Formula  Space group  System  Method  Remark  Band gap in RPBE [eV]  expt.
Cr1 Cs3 F1 O4  I4/mcm  compare: mixture  RPBE  -  3.01  -
Be1 Nd1 O3 Rb1  P6<sub>3</sub>/mmc  compare: mixture  RPBE  4f levels left out  2.87  -
TlCuS  P4/nmm  compare: structure  RPBE  -  0.48  -
B2 La1 Rh3  P6/mmm  compare: mixture  RPBE  -  0.00  band gap 0 eV (a metal, no gap)
Co7Ge  Im-3m  compare: mixture  RPBE  -  0.00  -
CsCl-type MgPd  -  compare: elements  RPBE  -  0.00  -
K1 O3 Ta1  Ima2  compare: structure  RPBE  -  3.75  K1 O3 Ta1 (Pm-3m): band gap 3.5 eV (n-type)
B1 Ca1 Li1 O3  P6<sub>3</sub>/m  compare: elements  RPBE  -  4.25  -
Br3 Li4 S2 Sb1  P2<sub>1</sub>/m  compare: mixture  RPBE  -  1.95  -
As1 Bi1 Y2  R-3m  compare: mixture  RPBE  -  0.00  -
Li1 Pd2 Si1  Fm-3m  compare: mixture  RPBE  -  0.00  -
solid hydrogen peroxide (H<sub>2</sub>O<sub>2</sub>)  -  compare: mixture  RPBE  -  4.66  -